DFT results

Calculations on Sr2Sn in Pnma with r2SCAN meta-GGA yield an electronic permittivity by r2SCAN of 13.38.
With r2SCAN meta-GGA, we obtain for WSiO5 in P4/n a bulk modulus of 51 GPa.
Calculations on PbZnB2O5 in C2 with r2SCAN+rVV10 yield a shear modulus of 23 GPa and a Young's modulus of 61 GPa.
Calculations on antiperovskite Nd3TlN with r2SCAN meta-GGA yield a shear modulus of 56 GPa and a Young's modulus of 136 GPa.
Calculations on Ge3SiTe4 in Pmn21 with r2SCAN+rVV10 yield a flatness of the equilibrium shape of 1.03.
With r2SCAN meta-GGA, we obtain for Na$_2$Mo$_2$O$_7$ in P$\bar{1}$ a density of 4.02 g/cm³, an energy above competing phases of 23 meV/atom and a cohesive energy of 5.21 eV/atom. In the lab, Na2Mo2O7 (orthorhombic, Cmce) shows a density of 3.53 g/cm³.
Calculations on a (010) slab of La$_3$Sn$_4$ in Cmcm with r2SCAN meta-GGA (remark: on (010), with the saddle 0.47 eV below the gas) yield a barrier to splitting gaseous H2O in r2SCAN of 0.00 eV.
Calculations on In$_4$As$_3$Se in I$\bar{4}$2m with r2SCAN+rVV10 yield a share of the equilibrium shape on {001} of 0.5 %.
Calculations on Ti$_5$Co$_2$Zn$_4$ in I4/mmm with r2SCAN meta-GGA yield a shear modulus of 65 GPa and a Young's modulus of 167 GPa.
Calculations on the (114) surface of La3AgSn3 in Cmcm with r2SCAN meta-GGA yield a work function of 3.43 eV.
Calculations on an interstitial hydrogen atom (H$_{i}$) in Hf$_3$C$_2$O in C2/m with r2SCAN meta-GGA yield a binding energy of one added H atom of -0.46 eV, a volume that one added H atom takes up of 3.5 Å³ and a change of the cell's net moment with one H atom added of 0.00 μB.
Calculations on cubic BaSnO$_3$ with r2SCAN+rVV10 yield a shear modulus of 106 GPa and a Young's modulus of 261 GPa. Experiment gives it a shear modulus of 99.9 GPa (polycrystal, 95% dense, ultrasonic pulse-echo) and a Young's modulus of 244 GPa (ceramic, 298 K, 95% dense).
With r2SCAN meta-GGA, we obtain for a (0001) slab of α-Gd (remark: on (0001), with the saddle 0.51 eV below the gas) a barrier to splitting gaseous H2O in r2SCAN of 0.00 eV.
With r2SCAN meta-GGA, we obtain for Ba$_2$InO$_3$Cl in P4/nmm a formation energy of -2.59 eV per atom.
Calculations on MgSb2O4 in P42/mbc with r2SCAN meta-GGA yield a formation energy of -1.91 eV per atom.
With r2SCAN meta-GGA, we obtain for WRh$_3$ in P6$_3$/mmc a computed band gap of 0.00 eV.
With r2SCAN meta-GGA, we obtain for Er2Sn2O7 in Fd-3m a density of 8.25 g/cm³ and an energy above competing phases of -47 meV/atom.
Calculations on ZnAlAsS in Pmm2 with r2SCAN meta-GGA (remark: no self-trapped carrier was found) yield a hole self-trapping energy of 0.00 eV.
With r2SCAN meta-GGA, we obtain for La$_4$Pd$_3$Zn in Pmm2 a net magnetic moment of 0.00 μB per atom.
With r2SCANh, we obtain for Be7Cd8ZnSi16As32 in I-4 a formation energy of -0.23 eV per atom.
With HSE06 hybrid DFT, we obtain for Cs$_{24}$Pr$_8$ScSb$_{15}$O$_{48}$ in P3m1 (remark: 4f levels left out) a computed band gap of 3.16 eV.
Calculations on a (101) slab of In$_3$AlAs$_4$ in I$\bar{4}$2m with r2SCAN meta-GGA yield a surface energy of 0.85 J/m².
With DFT (PBEsol), we obtain for Nb2Fe3Co in P63/mmc (remark: the magnetic order is undecided) a largest atomic moment of 1.15 μB, a magnetisation of 0.00 T, a size of the spin polarisation at Fermi level of 0.00 % and a lead of parallel spins over the best other order of -4 meV per magnetic atom.
Calculations on Hg$_4$MnIn$_2$Te$_8$ in I$\bar{4}$m2 with r2SCAN+rVV10 yield a formation energy of -0.31 eV per atom.
Calculations on Li$_2$SiS$_3$ in Cmc2$_1$ with r2SCAN+rVV10 yield a volume of 19.3 Å³ per atom.
With r2SCAN meta-GGA, we obtain for AgCd$_2$AlS$_4$ in I$\bar{4}$2m a binding energy of a hydrogen-like donor of 42.9 meV, an orbital radius of a hydrogen-like donor of 19.8 Å and a static permittivity that screens a point charge of 8.5.
Calculations on Sc$_2$WO$_6$ in Pbcn with r2SCAN meta-GGA yield a bulk modulus of 188 GPa.
With HSE06 hybrid DFT, we obtain for CaThN$_2$ in R$\bar{3}$m (remark: or more) a least vertical distance from the electrons' band to the next, near its edge, in HSE06 of 3 eV.
With r2SCAN meta-GGA, we obtain for a neutral Hf vacancy in Hf5Ga3 in P63/mcm a change of the net moment by a vacancy of -3.68 μB.
Calculations on Dy2ThRu in Pnma with r2SCAN meta-GGA yield a volume of 27.4 Å³ per atom.
With r2SCAN meta-GGA, we obtain for SnO(SO4) in C2/c a bulk modulus of 67 GPa.
With RPBE, we obtain for the (110) surface of MgGeAs2 in I-42d (remark: on (110), next to As, Ge and Mg) an energy of N2's fragments side by side in RPBE of 1.56 eV.